| compound | space group | system | expt. | method | remark | volume [Å³ per atom] |
|---|---|---|---|---|---|---|
| InGaPAs | #160 | - | - | DFT (PBEsol) | - | 24.0 |
| GeSiO4 | #82 | - | - | r2SCAN meta-GGA | - | 15.3 |
| rock-salt NiO | - | - | volume 9.12 Å³/atom (diffraction) | optB88-vdW | doubtful | 9.0 |
| Pb2AlNbO6 | #123 | ε_biax = +0.5% in the (001) plane | - | DFT-LDA | - | 11.9 |
| MAX-phase Nb2CGa | - | - | - | r2SCAN+SOC | - | 14.4 |
| MgSn2O5 | #63 | - | - | LAK | - | 13.1 |
| Mg2PdZn | P4/mmm | +0.5% uniaxial strain along [001] | - | PET-OMat-S (machine-learned potential) | - | 17.0 |
| ZrSSe | #164 | - | - | PBE+D3(BJ) | - | 22.5 |
| cubic GeTe | Fm-3m | - | volume 27.16 Å³/atom (diffraction) | SevenNet-l3i5 (machine-learned potential) | - | 27.2 |
| orthorhombic-II ZrO2 | - | - | ZrO2 (P21/c): volume 11.88 Å³/atom (diffraction) | BLYP | - | 10.7 |
| GeSi2 | Imm2 | - | - | r2SCAN meta-GGA | - | 20.9 |
| Hf4ZnSi | #97 | -2% uniaxial deformation along [110] | - | PET-OMAD-S (machine-learned potential) | - | 18.4 |
| Zr4Co7Ge6 | #229 | ε_biax = -1.6% in the (001) plane | - | DFT (PBEsol) | - | 13.6 |
| PdSi | #221 | pressure: 1.5 GPa | PdSi (Pnma) at ambient pressure: volume 14.65 Å³/atom (diffraction) | DFT (PBE) | - | 14.4 |
| LaAlO3 | #140 | - | LaAlO3 (Pm-3m): volume 11.11 Å³/atom (diffraction) | MACE-MPA-0 (machine-learned potential) | - | 11.2 |
| AgCuNiSn | F-43m | - | - | DFT-LDA | - | 14.5 |